DFT results

compound  space group  system  theory  remark  result  experiment
BeTe  P6₃mc  -  G0W0 with the Wannier-Mott model (from r²SCAN)  estimated for the indirect exciton, with the direct one at 4.18 eV, and with the binding by the Wannier-Mott model  computed optical gap by G0W0 and the Bethe-Salpeter equation 3.36 eV  BeTe (F-43m): band gap 2.8 eV
KIr₂Ge₂  I4/mmm  -  DFT-r2SCAN  -  formation energy -0.35 eV/atom  -
Mo(100)|ZnO|MnO at −1.2% strain  -  -  VASP (PBE+U)  -  work function 2.82 eV; ordering energy 18.4 meV; film's stress -2.14 N/m; work of separation 2.88 J/m²  -
ThAu2  P6/mmm  (10-12) surface  DFT-r2SCAN  -  surface energy 1.22 J/m2  -
K₈Nb₂O₉  P-1  -  DFT-r2SCAN  -  volume 20.0 Å³/atom  -
Li₅ScO₄  P2/m  -  DFT-HSE06  -  computed band gap 5.72 eV  -
LaMg2  P63/mmc  -  DFT-r2SCAN  -  density 3.66 g/cm³; energy above competing phases 13 meV/atom; cohesive energy 2.59 eV/atom; states at Fermi level 0.96 per eV per atom  LaMg2 (Fd-3m): density 3.677 g/cm³
CaHPO₄  Cc  -  DFT-PBEsol  -  magnetic moment 0.00 μB/atom  -
(110) VCr₃B₄ surface  Cm  -  PET-MAD  -  transition-state energy for splitting H2O by a learned potential, which relaxed the structures 0.05 eV; adsorption energy of whole H2O by a learned potential, which relaxed the structures -0.81 eV; energy of H2O's fragments side by side by a learned potential, which relaxed the structures -0.66 eV  -
Rb₃MgH₅  I4/mcm  -  DFT-r2SCAN  -  volume 21.2 Å³/atom  Rb3MgH5 (P4/ncc): volume 22.23 Å³/atom (diffraction)
Zr₃N₃Br₂Cl  C2/m  -  r²SCAN+rVV10  -  density 5.14 g/cm³; energy above competing phases -1 meV/atom; cohesive energy 6.09 eV/atom  -
PdAuTe₂  P4/mmm  -  r²SCAN+rVV10  -  volume 23.1 Å³/atom  -